DFT results

[PET-OMat-S (machine-learned potential)] Ti₄PtZn (P4/mmm) (remark: without LO-TO splitting): highest-frequency Γ mode without LO–TO splitting = 294 cm-1
[DFT (r2SCAN)] KHfO3 (C2/m): volume per atom = 14.2 Å3/atom
[AM05] Sc2Ga (I4/mmm): average DOS within approximately ±0.2 eV of the Fermi level = 1.001 states/eV per atom, average Fermi velocity = 2.374 10⁵ m/s
[DFT (r2SCAN)] zincblende BeTe, +1% uniaxial strain along [001]: strain energy = 0.563 meV atom⁻¹, uniaxial tensile stress (negative in compression) = 0.809 GPa
[DFT (r2SCAN)] In₃AsS₃ (Cm) (remark: without LO-TO splitting): highest-frequency Γ mode without LO–TO splitting = 344 cm-1
[DFT (r2SCAN)] Si₂CGe (P6₃mc): lattice constant a = 3.459 Å, c = 11.76 Å, ρ_calc = 3.838 g/cm3, average distance from each atom to its closest neighbor = 2.041 Å, shortest center-to-vertex distance in the Si coordination polyhedron = 1.917 Å, distance from silicon to the furthest atom in its first coordination sphere = 2.069 Å
[r2SCAN+D3(BJ)] Rh₄Cu (I4/m): average DOS within approximately ±0.4 eV of the Fermi level = 1.193 states/eV per atom
[DFT (PBEsol)] MgFeNi2C (P4/mmm): lattice constant a = 3.783 Å, c = 3.703 Å, ρ_calc = 6.567 g/cm3, average distance from each atom to its closest neighbor = 2.027 Å
[SevenNet-l3i5 (machine-learned potential)] Y₆Al₂O (Fm3̄m): volume per atom = 24.3 Å3/atom
[hybrid DFT (HSE06)] Au₃VSe₄ (P4̄3m): lowest zone-centre optic mode frequency (negative when imaginary) = 29.36 cm-1
[rVV10] YbCd₂Sb₂ (P3̄m1): average DOS within approximately ±0.2 eV of the Fermi level = 0.037 states/eV per atom
[BLYP] SrNb₂O₆ (Pbam): theoretical E_g = 2.70 eV; vs measured: SrNb2O6 (P21/c): band gap = 4.18 eV (powder, UV-vis diffuse reflectance absorption edge)